At the PBEsol level, B20 PtAl (+1.6% biaxial strain in the (111) plane) shows a lowest optical phonon at the zone centre (negative if imaginary) of 92.67 cm⁻¹.
According to MACE-MPA-0 (machine-learned potential), LuCuO$_{2}$ (space group R$\bar{3}$m) has an elastic constant C44 of 21.39 GPa and a Poisson's ratio (Hill average) of 0.352.
According to r2SCAN+rVV10, Fe$_{2}$NiSn (space group F$\bar{4}$3m) has a net moment of 1.40 μB per atom.
According to r2SCAN, MnFeB$_{2}$ (space group Amm2) (+1.5% biaxial strain in the (001) plane) has a volume of 8.5 Å³ per atom.
According to r2SCAN, YZrF$_{6}$ (space group Fm$\bar{3}$m) (+0.5% uniaxial strain along [110]) has a density of states within about 0.2 eV of the Fermi level of 0.984 states/eV per atom, an energy relative to the unstrained cell of -0.021 meV/atom and a uniaxial stress, positive in tension of -0.048 GPa.
At the HSE12s level, Ba$_{2}$PtAu (space group Amm2) shows a density of states within about 0.2 eV of the Fermi level of 0.508 states/eV per atom and a mean Fermi velocity of 5.320 10⁵ m/s.
According to r2SCAN, Zr2InAlC (space group P4/mmm) has a volume of 17.4 Å³ per atom.
According to HSE06, CaBa$_{4}$Se$_{3}$S$_{2}$ (space group Cm) has a computed smallest direct gap of 3.064 eV.
According to PBEsol, Au$_{4}$CuIn (space group P3m1) (remark: doubtful) has a mean distance to the nearest neighbour of 2.774 Å, a lattice constant c of 13.52 Å and a mean distance from the Au site to its 12 nearest neighbours of 2.904 Å.
At the DD-r2SCANH level, CsSrIrH$_{6}$ (space group F$\bar{4}$3m) (on the lattice of CsBaIrH6) shows a computed band gap of 5.58 eV.
According to DD-r2SCANH, Ba$_{3}$Lu$_{4}$O$_{9}$ (space group R3) (+1.5% uniaxial strain along [1-100]) has a computed band gap of 6.02 eV. In the lab, unstrained Ba3Lu4O9 (R3) shows a band gap of 5.64 eV (powder, diffuse reflectance).
At the HSE06+BSE level, orthorhombic perovskite barium titanate shows a binding energy of the lowest direct exciton of 0.411 eV, an energy of the lowest bright exciton of 3.774 eV and a refractive index at 589 nm with excitons of 2.413. Measurements on it find a refractive index of 2.395 (orthorhombic, at 589 nm, least principal value).
At the HISS level, LiZnH$_{3}$ (space group R$\bar{3}$c) shows a volume of 9.6 Å³ per atom.
According to SevenNet-0+D3(BJ) (machine-learned potential), BiSbSSe$_{2}$ (space group C2/m) has a shear modulus (Hill average) of 13.62 GPa, a Young's modulus (Hill average) of 36.69 GPa, a highest zone-centre vibration of the computed cell of 239.5 cm⁻¹ and a Poisson's ratio (Hill average) of 0.347.
According to r2SCAN+SOC, Ba$_{5}$In (space group P4/mmm) (-1.2% biaxial strain in the (100) plane) has a density of states within about 0.2 eV of the Fermi level of 1.433 states/eV per atom, an energy relative to the unstrained cell of 1.323 meV/atom and a mean in-plane stress, positive in tension of -0.301 GPa.
At the WC level, wurtzite gallium nitride (+2.4% uniaxial strain along [11-20]) shows an energy relative to the unstrained cell of 5.507 meV/atom and a uniaxial stress, positive in tension of 6.303 GPa.
At the LDA+SOC level, Sn2CGe (space group P63mc) (-2.4% biaxial strain in the (10-10) plane) shows a density of states within about 0.2 eV of the Fermi level of 0.182 states/eV per atom.
According to HSE06, Zr$_{2}$TiMo$_{3}$N$_{6}$ (space group P312) has a density of states within about 0.4 eV of the Fermi level of 0.244 states/eV per atom.
According to HSE06, double perovskite Sr2AlTaO6 (space group Fm-3m) has a volume of 11.8 Å³ per atom.
At the PBEsol level, CsPSSe$_{2}$ (space group Immm) (+0.8% uniaxial strain along [100]) shows a volume of 32.0 Å³ per atom.
According to PBEsol, CaLa2Zn (space group P4/mmm) (-0.8% biaxial strain in the (100) plane) has a density of states within about 0.2 eV of the Fermi level of 1.109 states/eV per atom, a mean Fermi velocity of 2.448 10⁵ m/s, an energy relative to the unstrained cell of 0.381 meV/atom and a mean in-plane stress, positive in tension of -0.299 GPa.
According to PBEsol, HfCr$_{5}$Ga$_{2}$ (space group P$\bar{4}$m2) has a lowest optical phonon at the zone centre (negative if imaginary) of 118.7 cm⁻¹.
At the r2SCAN level, Hf$_{3}$ZrO$_{8}$ (space group Pm) shows a volume of 10.0 Å³ per atom.
At the PET-OMat-S (machine-learned potential) level, Ti$_{4}$C (space group I4$_{1}$/amd) shows a bulk modulus of 139 GPa.